Calculated properties

With r2SCAN, we obtain for In3Al2P5 (space group I-4m2) (+2% biaxial strain in the (001) plane) a lowest optical phonon frequency at Γ (imaginary shown as negative) of 60.49 cm^-1, an average high-frequency dielectric constant of 8.720 and a static refractive index n(0) averaged over directions of 2.953.
Calculations on monoclinic AcK2SbSe4 (space group P2/m, No. 10) with PBEsol yield a formation energy from the elements of -1.22 eV atom⁻¹.
With HSE06, we obtain for monoclinic In3AsS3 (space group Cm, No. 8) (uniaxial strain ∥ [001]: +3%) a calculated E_g of 0.96 eV.
Calculations on In2GaN3 (space group P-3m1) (+2% biaxial strain in the (0001) plane) with PBEsol (remark: without LO-TO splitting) yield a highest-frequency Γ mode without LO–TO splitting of 531 cm^-1.
Calculations on orthorhombic Sc2SiO5 (space group Cmc2_1, No. 36) with HSE06 yield a calculated direct gap E_g,dir of 5.974 eV.
With rev-vdW-DF2, we obtain for tetragonal PtSrSi3 (space group I4mm, No. 107) a formation energy from the elements of -0.67 eV atom⁻¹.
With HSE06, we obtain for orthorhombic Ag2Sr2AsPO8 (space group Amm2, No. 38) (uniaxial strain ∥ [010]: -1%) a calculated E_g of 3.36 eV.
Calculations on Fr2K2BrCl3 (space group Pm) with r2SCAN yield an average high-frequency dielectric constant of 2.420 and a static refractive index n(0) averaged over directions of 1.556.
Calculations on tetragonal MoLu2O6 (space group I-42m, No. 121) with HSE06+BSE (remark: doubtful) yield a lowest direct exciton binding energy of 1.572 eV, a lowest bright exciton energy of 4.292 eV and a RI at 589 nm (incl. excitons) of 2.054.
With BEEF-vdW, we obtain for trigonal Nb2TiCN2 (space group P3m1, No. 156) a volume of 10.9 Å^3/atom.
With r2SCAN, we obtain for tetragonal SnSe2 (space group I-42d, No. 122) (at the lattice parameters of GeSe2) a lowest optical phonon frequency at Γ (imaginary shown as negative) of 56.93 cm^-1, an average high-frequency dielectric constant of 7.373 and a static refractive index n(0) averaged over directions of 2.715. Experiment gives unstrained SnSe2 (P-3m1) an electronic permittivity of 10.7 (in the basal plane) and a refractive index of 3.26 (at 589 nm, middle principal value).
With LDA, we obtain for rhombohedral ordered Ge0.3Si0.7 (space group R3m, No. 160) ((0001) biaxial strain, ε = -0.75%) an elastic strain energy of 1.502 meV per atom and an average in-plane normal stress (+ tensile, − compressive) of -1.579 GPa.
Calculations on trigonal CsGeSbI6 (space group P312, No. 149) with PET-OMAD-S (machine-learned potential) (remark: without LO-TO splitting) yield a highest-frequency Γ mode without LO–TO splitting of 160 cm^-1.
Calculations on hexagonal MoN (space group P6_3/mmc, No. 194) (uniaxial strain ∥ [0001]: +1.5%) with PBEsol yield a ρ_ab (phonon-limited, 300 K) of 11.97 μΩ·cm, a phonon-induced electrical resistivity in the c direction at room temperature of 44.89 μΩ·cm, an electron-phonon coupling parameter of 0.664 and an electron mean free path at room temperature of 5.063 nm.
Calculations on 1T-HfSe2 (space group P-3m1, No. 164) with SCAN+rVV10 yield a volume of 25.0 Å^3/atom.
Calculations on tetragonal ZnPt2Ru (space group I-4m2, No. 119) with PBEsol+DMFT yield a calculated E_g of 0.00 eV.